| formula | symmetry | method | remark | magnetic moment per atom [μ_B/atom] | expt. |
|---|---|---|---|---|---|
| kagome-staircase Ni<sub>3</sub>V<sub>2</sub>O<sub>8</sub> | - | rVV10 | in its own antiferromagnetic order | 0.00 | - |
| MoF<sub>5</sub> | C2/m | r²SCANh | - | 0.00 | - |
| half-Heusler TiCoSn | - | vdW-DF3-opt2 | - | 0.00 | saturation moment per atom 0.119 μB (C1_b half-Heusler) |
| dioptase (CuSiO<sub>3</sub>·H<sub>2</sub>O) | - | AM05 | in its own antiferromagnetic order | 0.00 | - |
| γ′-Ni<sub>3</sub>Al | - | PBE0 | - | 0.31 | saturation moment per atom 0.0575 μB (L12) |
| AlB2-type VB<sub>2</sub> | - | revTPSS | - | 0.00 | - |
| tolbachite (CuCl<sub>2</sub>) | C2/m | PBE+D3 | in its own antiferromagnetic order | 0.00 | - |
| Ca<sub>2</sub>Fe<sub>2</sub>O<sub>5</sub> | Pnma | revPBE | in its own antiferromagnetic order | 0.00 | - |
| EuSe<sub>2</sub> | I4/mcm | optB86b-vdW | in its own antiferromagnetic order | 0.00 | saturation moment per atom 2.333 μB (tetragonal, single crystal, in a saturating field, 2 K, isothermal magnetisation) |
| CrAs | Pnma | LAK | in its own antiferromagnetic order | 0.00 | CrAs (zincblende, F-43m): saturation moment per atom 1.5 μB (film, 300 K, epitaxial on GaAs(001), field in plane, SQUID magnetometry) |
| CeMoO4Cl | Pc | optB88-vdW | - | 0.14 | - |
| C15 ZrCr2 | Fd-3m | SCAN | in its own antiferromagnetic order | 0.00 | - |